First-principles data

We ran r2SCAN on Sc4TiC4 [C2/m] and found that its bulk modulus is 120 GPa. We ran HSE06 on Zn2SiO4 [I-42d] and found that its birefringence at 193 nm from the HSE06 band structure is 0.040 and its index of refraction at λ = 193 nm (HSE06) is 1.90. When InSbS4 [I-4] is calculated with r²SCAN+rVV10, the density is 3.70 g/cm3, the energy above the convex hull of competing phases is 139 meV/atom and the E_coh is 3.26 eV/atom. We ran r²SCAN+rVV10 on AgVS2 [P6_3/mmc] and found that its formation energy is -0.8 eV/atom. We ran Boltzmann equation in the hybrid HSE06 on CaPtO3 [Cmcm] (temperature: 300) and found that its average lattice thermal conductivity at 300 K from the Boltzmann transport equation (HSE06) is 26.69 W/(m·K), its κL along the lowest-κL direction (HSE06, 300 K) is 11.57 W/(m·K), its HSE06 anisotropy ratio (max/min) of the lattice thermal conductivity at 300 K is 4, its average frequency-normalised phonon broadening at 300 K at the HSE06 level is 0.8 % and its relative weight of the Wigner coherence term in κ_lat at 300 K (BTE with the HSE06 hybrid functional) is 0.72 %. We ran r²SCAN+rVV10 on AsPo2 [P21/c] and found that its volume is 33 Å³ per atom. When HgIn2Te4 [R3] is calculated with r²SCAN+rVV10, the shear modulus G is 11 GPa and the E is 29 GPa. When zinc-blende InP (110) is calculated with r2SCAN, the surface energy is 0.7 J/m². In experiments on it, the surface energy is 0.86 J/m² (single crystal, (110) face, indentation bend fracture). When Tl4SnTe3 [I4/mcm] is calculated with r²SCAN+rVV10, the volume is 32 Å³ per atom. Measurements on Tl4SnTe3 (I4/mcm) find a volume of 31.84 Å³/atom (diffraction). When Mg5ZrTa2N8 [P-1] (gap: G0W0, wavelength: 193, period: 100, width: 30, height: 150) is calculated with r²SCAN with the gap of G₀W₀@r²SCAN, with independent particles, the refractive index n of the film at 193 nm is 2.23 and the optical constant k of the film at 193 nm is 1.27. When Zn3MoO4 [P-4m2] (temperature: 300) is calculated with r²SCAN+U (remark: without scattering by spins), the maximum directional κL at 300 K from the r2SCAN+U phonon Boltzmann transport equation is 18.97 W/(m·K), the κl,avg (300 K, isotopically pure, BTE, r²SCAN+U) is 18.90 W/(m·K), the BTE-calculated LTC along the a axis at 300 K using r2SCAN+U is 18.97 W/(m·K), the lattice thermal conductivity along the b axis at 300 K (BTE, r2SCAN+U) is 18.97 W/(m·K) and the lattice thermal conductivity along the c axis at 300 K (BTE, r2SCAN+U) is 14.56 W/(m·K). When the (211) surface of CdGa2SnP4 [I-4] is calculated with r²SCAN+rVV10, the surface energy is 0.9 J/m². We ran HSEsol on ordered Hg0.5Zn0.5SiAs2 [I-4] and found that its magnetization M is 0.0 μB per atom. When CdSnIrO6 [P312] (temperature: 300) is calculated with r2SCAN, the 4ph scattering rate Γ_4ph normalised by the total rate for heat-carrying modes at 300 K (BTE with r2SCAN force constants) is 8.4 %, the phonon MFP at 50% of cumulative κL at 300 K from the Boltzmann transport equation with r2SCAN is 43.9 nm and the r2SCAN isotope effect P = (κ_pure − κ_nat)/κ_nat on the lattice thermal conductivity at 300 K is 1.2 %. When Ag2MgTe2 [P4_2/nmc] is calculated with HSE06, the Nv*K* for holes (HSE06) is 0.8, the smallest eigenvalue of the HSE06 hole effective mass tensor is 0.31 m_0, the maximum effective mass of holes over all directions with the HSE06 hybrid functional is 0.80 m_0, the minimum same-k energy spacing between the topmost valence band and the next near the valence band maximum in HSE06 is 0.19 eV, the assured hole Fermi surface complexity factor (HSE06) is 0.8 and the assured hole density-of-states effective mass (HSE06) is 0.35 m_0. We ran G₀W₀@r²SCAN, with spin-orbit coupling where it matters, averaged at 300 K, over all directions on MgIn3Sb3Te [R3m] (start: r²SCAN, carriers: electrons) and found that its average electron effective mass (G0W0) is 0.08 m_0. When ScTa3O6 [R-3] is calculated with r2SCAN, the formation energy is -2.9 eV/atom. When Mn3Al5 [I4/mmm] is calculated with r2SCAN, the formation energy is -0.3 eV/atom. When CuRhTe [Pnma] is calculated with r²SCAN, intrinsic part, bands filled at 300 K, the unconventional spin Hall conductivity (r²SCAN, spin polarisation along the spin flow) is 71 ħ/e S/cm and the spin Hall conductivity (r2SCAN) is 132 ħ/e S/cm. When ordered Nb3Sn0.25Ge0.75 [P-1] is calculated with r2SCAN, the shear modulus G is 59 GPa and the E is 160 GPa. We ran HSE06 on InGa2N3 [Cmc2_1] and found that its computed energy band gap is 2.2 eV. We ran r2SCAN on Hf3Nb7Cu4 [P4/mmm] and found that its computed energy band gap is 0.0 eV. We ran G0W0 with spin-orbit coupling on HgI2 [P6_3/mmc] and found that its computed energy band gap is 1.3 eV. When HgI2 (alpha, tetragonal) is measured, the band gap is 2.13 eV. When (SF3)(BF4) [P6_3mc] is calculated with HSE06+D3, the computed Eg^dir is 7.96 eV, the density is 1.97 g/cm3 and the energy above the convex hull of competing phases is 9 meV/atom. We ran r2SCAN on BiGeTe3 (0001) [R-3] and found that its surface energy is 0.0 J/m². We ran strained cells' stresses (r²SCAN) on CdInGaSnO6 [R3] (temperature: 300, bands: hse06, carriers: electrons, doping: 19) and found that its input longitudinal modulus for the AMSET calculation is 278 GPa. We ran HSE06 on Sm2O2(O2) [P-3m1] (remark: 4f levels left out) and found that its computed Eg^dir is 4.91 eV. When LaRhS3 [Pnma] is calculated with r²SCAN+rVV10, the density is 5.80 g/cm3, the energy above the convex hull of competing phases is 2 meV/atom and the E_coh is 5.45 eV/atom. When Re6OsIr [Pmm2] is calculated with time-dependent r²SCAN, the energy of the dominant peak in the electron energy-loss spectrum from time-dependent DFT is 29.4 eV. When Ta3Re2B2 (101) [Cmmm] is calculated with r2SCAN, the work function φ is 4.8 eV. We ran r²SCAN+rVV10 on SOF2 [Cm] and found that its formation energy is -1.6 eV/atom. We ran r2SCAN on Si3Te2O12 [R-3] and found that its computed Eg^dir is 3.76 eV.